compound  symmetry  system  measured  method  result
β-silicon nitride  P63/m, no. 176  -1.5% (10-10) biaxial strain  unstrained Si3N4 (γ, spinel, Fd-3m): band gap 5.05 eV (direct)  HSE06@PBE  theoretical direct gap E_g,dir 6.242 eV
spinel Ni2MgO4  -  AFM stacking of FM (001) layers  -  PBEsol  density of electronic states g(E) within roughly 0.4 eV on either side of the Fermi level 0.584 states/eV per atom; largest atomic spin magnetic moment 0.729 μB; relative energy E_rel (FM-initialized state taken as zero) 28.42 meV per Ni atom
Ti4Co7Ge3Si3  R3m  -1% biaxial strain in the (0001) plane  -  PET-OMat-S (machine-learned potential)  volume per atom 12.6 A^3/atom
LiLaCdP2 (lithium lanthanum cadmium phosphide)  Pmmm, no. 47  at a pressure of 5 GPa  -  LDA  density of electronic states g(E) within roughly 0.2 eV on either side of the Fermi level 0.212 states/eV per atom
Ce-Pt-Sn compound CePtSn  Pnma, no. 62  -  a = 7.469, b = 4.629, c = 8.019 Å (powder, X-ray diffraction, on the paper's own axes)  PBEsol  a-axis lattice constant 7.246 Å; cell length b 4.576 Å; cell parameter along the c axis 7.986 Å; ρ 11.38 g/cc; average nearest-neighbor distance 2.793 Å
rock-salt PbSe  Fm-3m  at 1 GPa  PbSe (NaCl type, Fm-3m) at ambient pressure: band gap 0.26 eV (at L)  GW (G0W0 from PBE)  theoretical VBM–CBM gap 0.54 eV
WNbS2Se2  -  2D slab, ε_biax = +1.5% in plane  -  PBEsol  density of electronic states g(E) within roughly 0.2 eV on either side of the Fermi level 0.488 states/eV per atom; energy relative to the unstrained structure 6.037 meV atom⁻¹; mean in-plane 2D stress (positive = tensile) 2.105 N/m
W4S5Se3  Pm  Pm order with 25% unlike pairs  -  PBE+D3(BJ)  ρ 8.550 g/cc; average nearest-neighbor distance 2.439 Å; a-axis lattice constant 5.540 Å; cell length b 3.200 Å; cell parameter along the c axis 12.40 Å; cell angle beta (conventional cell) 90.02 deg